1. Re2Al (I4/mmm): r2SCAN volume 14.2 Å³/atom
2. MoPAs (#36): r2SCAN volume 15.8 Å³/atom
3. ordered ScHf$_{1.5}$Zr$_{0.5}$Al$_{3}$ (#44): PET-OMAD-S (machine-learned potential) volume 18.6 Å³/atom
4. MgPt$_{2}$AlGa (#42): PBEsol volume 16.5 Å³/atom
5. NbRu$_{6}$Al$_{5}$ (#71): MACE-MPA-0 (machine-learned potential) volume 14.1 Å³/atom
6. ordered Zn$_{0.5}$Mg$_{0.25}$Cd$_{0.25}$S$_{0.75}$Se$_{0.25}$ (#6): PBEsol volume 22.1 Å³/atom
7. ScZr2NbC4 (Imma): PET-OMAD-S (machine-learned potential) volume 12.1 Å³/atom
8. Pt3Al4 (C2/m): PBEsol volume 15.4 Å³/atom
9. InAu7Ge2 (I4/mmm): MACE-MPA-0 (machine-learned potential) volume 19.8 Å³/atom
10. Ti$_{3}$Nb$_{3}$GeSi$_{2}$ (#189): PBEsol volume 15.7 Å³/atom
11. BaZn$_{2}$Sb$_{2}$ (#164): r2SCAN volume 29.1 Å³/atom
12. Mg2BrI3 (Pm): rVV10 volume 32.9 Å³/atom
13. Ru$_{4}$CoIr$_{7}$ (#5): r2SCAN volume 13.7 Å³/atom
14. ordered CaPb$_{2}$Se$_{1.5}$S$_{1.5}$ (#47): HSE06 volume 27.1 Å³/atom
15. Hf$_{2}$MnIr (#123): PET-OMat-S (machine-learned potential) volume 16.6 Å³/atom
16. CdTa$_{2}$O$_{6}$ (cadmium metatantalate) (#12): LDA volume 12.8 Å³/atom
17. Y3Au5 (P-62m): optB88-vdW volume 22.2 Å³/atom
18. Co$_{2}$FeIn (#71): r2SCAN volume 13.1 Å³/atom [measured: Co2FeIn (Fm-3m): volume = 11.67 Å³/atom (diffraction)]
19. Cu$_{3}$ScIn$_{2}$O$_{6}$ (#12): HSE06 volume 13.4 Å³/atom
20. Mg$_{5}$Ni (#123): r²SCAN+rVV10 volume 19.3 Å³/atom
21. Ca2NbN3 (C2/c): HSE06 volume 15.3 Å³/atom
22. FeCoPd2P2 (P-4m2): MACE-MPA-0 (machine-learned potential) volume 12.6 Å³/atom
23. ScIrCoGa (F-43m): r2SCAN volume 14.1 Å³/atom
24. CuZn3Ga (Cmcm): r²SCAN+rVV10 volume 14.1 Å³/atom